DFT results

low-temperature covellite (CuS) by DFT-PBE -> lattice parameter along the a axis 3.774 Å, b 6.642 Å, c-axis length 16.41 Å, mass density 4.632 g/cm3, average nearest-neighbor distance 2.203 Å, min. internuclear distance 2.120 Å; vs lab value: a = 3.763, b = 6.568, c = 16.225 Å (8 K, diffraction, on the paper's own axes); CuS (P63/mmc): density = 4.671 g/cm³
Sc2AlGaO6 [R3, rhombohedral] by DFT (LDA) (remark: doubtful: it includes the strain energy of another functional's geometry) -> ΔH_mix relative to ScAlO3 (R3c) and ScGaO3 (R3c) 4.853 meV per atom
(010)-oriented PtPdGeSi surface [P21/m, monoclinic], 3.6 Å film by RPBE -> calculated band gap Eg 0.00 eV
FeCo [P-6m2], (11-20) surface, 4.8 Å film by DFT-PBEsol (remark: doubtful) -> work function Φ 4.58 eV